First-principles data

With HSE06, we obtain for Rh3Cd2In (space group P4/mmm) a formation energy of -0.40 eV per atom.

Calculations on RbF5 (space group I41/amd) (on the lattice of KF5) with PBEsol yield a hole mass (harmonic mean over directions) of 0.598 m_e.

With r2SCAN, we obtain for Cd6Au (space group R-3) (remark: without LO-TO splitting) a highest zone-center phonon frequency of 147 cm⁻¹.

Calculations on Mo2TaV3C4 (space group P-3m1) with mBEEF yield a formation energy of -0.23 eV per atom.

Calculations on ordered Sc0.625Ga0.375N (space group Cmmm) with mBEEF (remark: doubtful: it includes the strain energy of another functional's geometry) yield an energy relative to the P2/m order of 14.45 meV/atom.

Calculations on BaMgAg2Al (space group I-4m2) with PBEsol yield a density of states within about 0.2 eV of the Fermi level of 0.566 states/eV per atom, a shear modulus (Hill average) of 14.62 GPa, a Young's modulus (Hill average) of 39.90 GPa, an elastic constant C11 of 63.22 GPa, an elastic constant C12 of 41.86 GPa and an elastic constant C13 of 42.67 GPa.

With HSE06+D3, we obtain for bcc Ar (space group Im-3m) a theoretical band gap of 10.19 eV. Experiment gives Ar (Fm-3m) a band gap of 14.16 eV (limit of the j=3/2 exciton series).

With PBEsol, we obtain for Mn2Co3Ga (space group Cmmm) a volume of 11.2 Å³ per atom.

With HSE06, we obtain for V2GaO6 (space group C2/m) a net magnetic moment of 0.11 μB per atom.

With EAM (force field), we obtain for Pt3Cu5 (space group I-4m2) a shear modulus (Hill average) of 46.48 GPa, a Young's modulus (Hill average) of 127.5 GPa, an elastic constant C11 of 196.3 GPa, an elastic constant C12 of 145.7 GPa, an elastic constant C13 of 152.2 GPa and an elastic constant C33 of 193.4 GPa.

With HSE06, we obtain for Co5NiGe4 (space group Pm) a density of states within about 0.2 eV of the Fermi level of 0.184 states/eV per atom, a spin polarisation near the Fermi level of 20.96 % and a largest spin moment on one atom of 2.057 μB.

Calculations on CuGaO2 (space group Pm) with PBEsol yield a formation energy of -1.16 eV per atom.

Calculations on CuOF (space group Pna21) with r2SCAN+D3(BJ) yield a density of states within about 0.4 eV of the Fermi level of 0.384 states/eV per atom, a spin polarisation near the Fermi level of -20.79 % and a largest spin moment on one atom of 0.926 μB.

Calculations on MnTe2 (space group Cmce) with TPSS yield a density of states within about 0.2 eV of the Fermi level of 0.448 states/eV per atom, a spin polarisation near the Fermi level of 61.02 % and a largest spin moment on one atom of 3.343 μB. In experiments on MnTe2 (cubic, Pa-3), the ordered moment is 5 μB (for Mn, 4.2 K).

Calculations on Ir2Ni (space group P-3m1) with PBEsol yield a theoretical band gap of 0.00 eV.

Calculations on CoRu8 (space group I4/mmm) with HSE06 yield a theoretical band gap of 0.00 eV.

Calculations on FeCo2Si (space group P4/mmm) with PBEsol yield a density of states within about 0.2 eV of the Fermi level of 0.793 states/eV per atom, a mean Fermi velocity of 2.595 10⁵ m/s, a spin polarisation near the Fermi level of -53.44 %, a shear modulus (Hill average) of 93.32 GPa, a Young's modulus (Hill average) of 246.4 GPa and an elastic constant C11 of 378.7 GPa.

Calculations on Rh7Cd (space group Fm-3m) with PET-OMat-S (machine-learned potential) yield a shear modulus (Hill average) of 110.1 GPa, a Young's modulus (Hill average) of 281.0 GPa, an elastic constant C11 of 308.2 GPa, an elastic constant C12 of 159.8 GPa, an elastic constant C44 of 143.4 GPa and a Poisson's ratio (Hill average) of 0.276.

Calculations on Ca2CdO3 (space group C2/c) with LDA (remark: doubtful: it includes the strain energy of another functional's geometry) yield a formation energy of -2.63 eV per atom.

Calculations on K2Li2HfTe4 (space group C2/m) with SCAN yield a formation energy of -1.12 eV per atom.

With EAM (force field), we obtain for WMoCo (space group P3m1) a bulk modulus of 144 GPa.

Calculations on Ta4W2Mo3 (space group P-3m1) with WC yield a density of states within about 0.2 eV of the Fermi level of 0.601 states/eV per atom.

With r2SCAN, we obtain for Ti3Rh2NiGa2Al (space group Amm2) a formation energy of -0.76 eV per atom.

With PBEsol, we obtain for InGa6P7 (space group I-4m2) (+2% biaxial strain in the (110) plane) a theoretical smallest direct gap of 1.198 eV.

With optB86b-vdW, we obtain for La3Se4 (space group R-3m) a density of states within about 0.2 eV of the Fermi level of 0.354 states/eV per atom.

With r2SCAN+D3(BJ), we obtain for rhombohedral S (space group R-3) (at 0.5 GPa) a lowest optical phonon at the zone centre (negative if imaginary) of 99.30 cm⁻¹.

Calculations on Na4Cd4P2BiSb (space group Pm) with PBEsol yield a shortest distance from Bi to its first shell of neighbours of 2.955 Å and a longest distance from Bi to its first shell of neighbours of 3.037 Å.

Calculations on NaAgIn2Se4 (space group Aem2) with r2SCAN yield a theoretical band gap of 0.52 eV.

With PBEsol, we obtain for CuFeBi (space group P4/nmm) a formation energy of 0.19 eV per atom.

With r2SCAN, we obtain for Co3Ni7 (space group Amm2) (+1% uniaxial strain along [100]) a theoretical band gap of 0.00 eV.

With r2SCAN, we obtain for YCu2BiO2Se2 (space group Cm) a volume of 16.8 Å³ per atom.

Calculations on AlBAs2 (space group R3m) with PBEsol yield an elastic constant C33 of 226.0 GPa, an elastic constant C44 of 43.87 GPa, a Poisson's ratio (Hill average) of 0.245, a Vickers hardness (empirical estimate) of 8.480 GPa, a longitudinal speed of sound in a polycrystal of 6.217 km/s and a transverse speed of sound in a polycrystal of 3.613 km/s.